Fe4CoPt5 (space group P4/mmm)
functional: PET-OMat-S (machine-learned potential)
volume: 14 Å³ per atom

tetragonal manganese iron germanide MnFeGe4 (space group I422)
functional: PBEsol
volume: 14 Å³ per atom

tetragonal ruthenium cobalt palladium silicide RuCoPd2Si8 (space group P4mm)
functional: PET-OMat-S (machine-learned potential)
volume: 15 Å³ per atom

orthorhombic cobalt ruthenium silicide Co2RuSi6 (space group Immm)
functional: PBE
volume: 14 Å³ per atom

Cd6S3Se2Te (space group P4/mmm), at 8 GPa
functional: CHGNet 0.3.0 (machine-learned potential)
volume: 21 Å³ per atom

Ta2O5 (space group Pmmn), -2% biaxial strain in the (100) plane
functional: PBE
volume: 14 Å³ per atom
experimental value: unstrained Ta2O5 (Pmmm): volume = 12.73 Å³/atom (diffraction)

orthorhombic tungsten molybdenum silicide WMoSi4 (space group Cmme)
functional: PBEsol
volume: 13 Å³ per atom

CoCu2 (space group I4/mmm), +2% biaxial strain in the (110) plane
functional: MEAM (force field)
volume: 12 Å³ per atom

zinc-blende SiGe (space group F-43m)
functional: r2SCAN
volume: 21 Å³ per atom

orthorhombic titanium monosilicide (space group Cmmm), ε_biax = -1.5% in the (001) plane
functional: r2SCAN
volume: 14 Å³ per atom

orthorhombic ScInAlGaN4 (space group Imma)
functional: PET-OMat-S (machine-learned potential)
volume: 11 Å³ per atom

AlSb (space group F-43m), +1% uniaxial strain along [111]
functional: PBEsol
volume: 30 Å³ per atom
experimental value: unstrained AlSb (F-43m): volume = 28.86 Å³/atom (diffraction)